DFT results

At the DFT-LDA level, MoSSe (space group P-6m2) (-1.6% uniaxial strain along [1-100]) shows an average volume per atom of 18 Å³/atom. At the DFT-LDA level, Ba<sub>6</sub>GeSnO<sub>2</sub> (space group P4/mmm) shows a density of 5.748 g/cm³, a ⟨d<sub>NN</sub>⟩ of 2.879 Å, a cell parameter a of 5.329 Å, a c-axis length of 10.65 Å and a mean distance d<sub>avg</sub> of the 12 nearest atoms from the Ge site of 3.745 Å. At the DFT (PBEsol) level, Pb<sub>4</sub>Sn<sub>2</sub>P<sub>2</sub>O<sub>13</sub> (space group Imm2) shows an average volume per atom of 12 Å³/atom. According to revTPSS, Sr<sub>3</sub>Zr<sub>2</sub>HfO<sub>9</sub> (space group P-3m1) has a direction-averaged hole mass m<sub>h</sub> (harmonic mean) of 1.239 m₀. At the r2SCAN meta-GGA level, Cd<sub>5</sub>ZnS<sub>5</sub>Se (space group P31m) shows a Debye temperature Θ<sub>D</sub> from the average sound velocity of 225.8 K. According to SevenNet-0 (machine-learned potential), NbV<sub>3</sub>O<sub>8</sub> (space group Pmmm) (+3% shear strain between [100] and [010]) has a strain-induced change in total energy of 0.610 meV/atom and a shearing stress (τ) of 0.794 GPa. According to optB88-vdW, rock-salt VC (space group Fm-3m) (at 20 GPa) has a N(E) within ~0.2 eV of E<sub>F</sub> of 0.538 states/eV per atom and a Fermi-surface average of v<sub>F</sub> of 4.807 10⁵ m/s. At the DFT (PBEsol) level, WN (space group I4/mmm) shows a N(E) within ~0.2 eV of E<sub>F</sub> of 0.396 states/eV per atom and a Fermi-surface average of v<sub>F</sub> of 3.657 10⁵ m/s. According to r2SCAN+D3(BJ), rock-salt HgS (space group Fm-3m) has a N(E) within ~0.2 eV of E<sub>F</sub> of 0.429 states/eV per atom, a Fermi-surface average of v<sub>F</sub> of 5.322 10⁵ m/s and a total energy with respect to the P63mc structure (form 1) of 113.2 meV/atom. According to PET-OMAD-S (machine-learned potential), Pb<sub>2</sub>CGe (space group P-4m2) has a bulk modulus of 57 GPa. At the DFT-LDA level, YCd<sub>4</sub>PO<sub>4</sub> (space group P4/mmm) shows a bulk modulus of 110 GPa. According to DFT (PBE), In<sub>4</sub>Ga<sub>2</sub>P<sub>3</sub>As<sub>3</sub> (space group Cm) (remark: doubtful: it includes the strain energy of another functional's geometry) has a ΔH<sub>f</sub> of -0.3 eV atom⁻¹. At the DFT (PBEsol) level, Mg3ZnO4 (space group Pm-3m) shows a cell parameter a of 4.228 Å, a density of 4.445 g/cm³ and a ⟨d<sub>NN</sub>⟩ of 2.114 Å. At the PET-MAD-S 1.6 (machine-learned potential) level, ZrSi<sub>2</sub>N<sub>4</sub> (space group Pm) shows a ΔH<sub>f</sub> of -1.2 eV atom⁻¹. At the DFT (PBEsol) level, Y<sub>6</sub>CoBr<sub>10</sub> (space group P-1) (-1% uniaxial strain along [100]) (remark: doubtful: the cells may differ in a second way, such as a distortion that only some of them made, so their differences needn't come from the stated change) shows a ⟨ε<sub>⊥</sub>⟩ of 0.025 %. According to optB86b-vdW, a sheet of SnSe has an EA of 3.5 eV. According to PBE+D3(BJ), Hg<sub>2</sub>AsF (space group P-6m2) (+0.75% biaxial strain in the (0001) plane) has a N(E) within ~0.2 eV of E<sub>F</sub> of 0.271 states/eV per atom and a Fermi-surface average of v<sub>F</sub> of 5.851 10⁵ m/s. According to DFT (PBEsol), a 2D form of GaSbTe<sub>3</sub> has a work function φ of 5.0 eV. According to DFT (PBEsol), Cs6CuZnCl10 (space group I-42m) has a ΔH<sub>f</sub> of -1.7 eV atom⁻¹. Experiment gives SiC (4H, P63mc) a hole mass of 1 m_e (300 K). At the optB88-vdW level, 24R-SiC shows a direction-averaged hole mass m<sub>h</sub> (harmonic mean) of 0.641 m₀. At the PBE+D3(BJ) level, VSSe (space group P-6m2) (on the lattice of MoSSe) shows a N(E) within ~0.2 eV of E<sub>F</sub> of 0.496 states/eV per atom, a spin polarisation of the electronic states near the Fermi level of -17.66 % and a largest on-site spin moment of 0.773 μ_B. At the rev-vdW-DF2 level, CdSiNCl (space group P3m1) shows a ΔH<sub>f</sub> of -0.1 eV atom⁻¹. According to LAK, SnPbGe<sub>2</sub> (space group P-4m2) has an average volume per atom of 33 Å³/atom. As measured, unstrained KSbS2 (C2/c) has a band gap of 1.67 eV (polycrystal, 300 K, database entry flagged as not calculated). According to DFT (PBEsol), KSbS<sub>2</sub> (space group C2/c) (+2.25% shear strain between [001] and [010]) has a calculated band-gap energy of 1.4 eV. According to DFT (PBEsol), InBNAs (space group R3m) (on the lattice of GaBNAs) has a lowest zone-centre optic mode frequency (negative when imaginary) of 88.92 cm⁻¹. As measured, ZrO2 (monoclinic, P21/c) has a smallest direct gap of 5.3 eV (electron energy loss spectroscopy). At the WC level, ferroelectric orthorhombic ZrO<sub>2</sub> shows a calculated E<sub>g</sub>^dir of 3.961 eV. Experimentally, Co (fcc, Fm-3m) has a saturation moment per atom of 1.7 μB (approximate value). At the DFT-LDA level, Co (space group Fm-3m) (spins ferromagnetic) shows a net spin moment of 1.5 μB/atom. At the DFT (PBEsol) level, ordered W<sub>0.5</sub>Mo<sub>0.5</sub>O<sub>3</sub> (space group P4cc) shows a cell parameter a of 5.200 Å, a c-axis length of 7.974 Å, a density of 5.789 g/cm³, a ⟨d<sub>NN</sub>⟩ of 1.812 Å and a maximum first-shell bond length around tungsten of 1.896 Å. According to DFT (PBEsol), MnCoAs (space group P4/nmm) has a cell parameter a of 3.584 Å, a c-axis length of 5.899 Å, a density of 8.277 g/cm³, a ⟨d<sub>NN</sub>⟩ of 2.364 Å, a smallest first-neighbour distance of cobalt of 2.340 Å and a maximum first-shell bond length around cobalt of 2.671 Å. According to AM05, ordered ZnS<sub>0.5</sub>Se<sub>0.5</sub> (space group F-43m) has a relative energy vs. P-4m2 ordering of 2.791 meV/atom. According to DFT (PBEsol), Ti2VMn2Zn3 (space group Amm2) (+3% biaxial strain in the (001) plane) (remark: doubtful) has a net spin moment of 0.4 μB/atom. At the DFT-LDA level, ordered Sn<sub>0.125</sub>Si<sub>0.875</sub>C (space group Pm) shows a ΔH<sub>f</sub> of -0.1 eV atom⁻¹.